{"formula": "orthorhombic SrI2", "sg": "Pbca, #61", "xc": "GAM", "remark": "doubtful: it includes the strain energy of another functional's geometry", "E_form [eV/atom]": -1.66, "measured": "formation enthalpy -562 kJ/mol, or -1.94 eV/atom (quoted from a thermochemical compilation)"}
{"formula": "orthorhombic Ti2AgAl3", "sg": "Cmmm, #65", "xc": "PET-OMat-S (machine-learned potential)", "volume per atom [Å³/atom]": 16.3}
{"formula": "MnFeS2", "sg": "P-4m2", "case": "sheet, 4 layers", "xc": "r²SCAN+D3(BJ)", "remark": "doubtful", "WF [eV]": 5.26}
{"formula": "hexagonal Nb7C3N4", "sg": "P-6m2, #187", "xc": "GGA-PBEsol", "E_form [eV/atom]": -0.89}
{"formula": "cubic BaZn", "sg": "Pm-3m, #221", "case": "(110) surface, 5.6 Å thick layer", "xc": "PET-OMat-S (machine-learned potential)", "surface energy γ [J m⁻²]": 0.32}
{"formula": "Sc10Ga3As3", "sg": "P-62m", "xc": "GGA-PBEsol", "remark": "doubtful: the average over energy may be far from the value at the Fermi level itself, and can even change the other way", "electronic density of states near the Fermi level (within about 0.4 eV) [states/eV per atom]": 0.756}
{"formula": "monoclinic CaBiS2Cl", "sg": "C2/m, #12", "case": "(100) surface, 13.2 Å thick layer", "xc": "HSE", "calculated direct band gap [eV]": 2.038}
{"formula": "SiGe", "sg": "P4122", "case": "(001) surface, 9.7 Å film, hydrogen-capped", "xc": "r²SCAN", "calculated direct band gap [eV]": 1.494}
{"formula": "NaMnCl3", "sg": "R-3", "case": "neutral Mn vacancy, 30-atom cell", "xc": "PBEsol+DMFT", "largest persistent d-electron local moment in the paramagnet [Bohr magnetons]": 4.877, "largest unscreened (instantaneous) d-shell local moment [Bohr magnetons]": 4.889}
{"formula": "NbW", "sg": "P4/nmm", "case": "neutral Nb vacancy, 32-atom cell, W-rich", "xc": "HSE", "remark": "doubtful: it includes the strain energy of another functional's geometry", "E_f [eV]": 4.38}
{"formula": "NaMgAsO4", "sg": "I-4", "case": "Si substituting for As, 1 in 5", "xc": "HSE", "remark": "doubtful: it includes the strain energy of another functional's geometry", "substitution energy [eV]": -1.76}
{"formula": "orthorhombic MgYCo2Cu2", "sg": "Imm2, #44", "xc": "r²SCAN-L", "electronic density of states near the Fermi level (within about 0.4 eV) [states/eV per atom]": 0.663, "spin polarization around the Fermi energy [%]": -25.13, "largest local spin magnetic moment μ_spin [Bohr magnetons]": 1.096}